Calculated properties

| compound | space group | system | method | remark | result | expt. |
|---|---|---|---|---|---|---|
| Ce2Pt6Ga intermetallic | C2/m, #12 | - | DFT (r2SCAN) | the magnetic order is undecided | maximum local moment m_max 0.79 Bohr magnetons; magnetic polarization J 0.00 T; abs((N_↑ − N_↓)/(N_↑ + N_↓)) at EF 0.00 %; energy of the lowest non-ferromagnetic order relative to the ferromagnetic state 0.0 meV per magnetic atom | - |
| zirconium cadmium nitride (Zr36Cd18N19) | P3m1, #156 | neutral nitrogen vacancy | DFT (r2SCAN) | - | net magnetic moment of the vacancy supercell relative to the pristine supercell 0.00 Bohr magnetons | - |
| B8 MgTe | - | - | r2SCAN+rVV10, with faces that a learned potential relaxed and DFT didn't | - | formation energy of a 5 nm nanoparticle from MLIP-relaxed slabs (no DFT relaxation) -0.894 eV per atom | - |
| Y8(CN2)3N6 | P21/m, #11 | - | hybrid DFT (HSE06) | - | net magnetization 0.00 μB per atom | - |
| MgAl2GeAs4 | I-42m, #121 | (102)-oriented surface | DFT (r2SCAN) | - | E_surf 0.76 J/m^2 | - |
| hexagonal Ni2In | P63/mmc | - | DFT (r2SCAN) | - | V/N 13.6 A^3/atom | volume 13.56 Å³/atom (diffraction) |
| Zr12C8S5 | R3m, #160 | - | DFT (r2SCAN) | - | net magnetization 0.00 μB per atom | - |
| MgSi24As28 | C2/m, #12 | - | r2SCAN+rVV10 | - | V/N 22.6 A^3/atom | - |
| cobalt copper germanide (Co3CuGe4) | Pm, #6 | - | DFT (r2SCAN) | - | rigidity modulus 77 GPa; tensile modulus 197 GPa | - |
| Cs4Sb4TeS7 | P-1, #2 | - | r2SCAN+rVV10 | - | mass density 4.25 g/cm^3; signed distance to the hull of all other phases (positive above) 13 meV atom⁻¹; crystal binding energy relative to isolated atoms 3.25 eV per atom | - |
| bismuth telluride (Bi2Te3) | P-3m1, #164 | neutral bismuth vacancy, μ_Bi at the Bi-rich limit | r2SCAN+rVV10 | - | defect formation energy 2.51 eV | - |
| tungsten nickel boride (WNiB) | Pnma, #62 | - | DFT (r2SCAN) | - | net magnetization 0.00 μB per atom | - |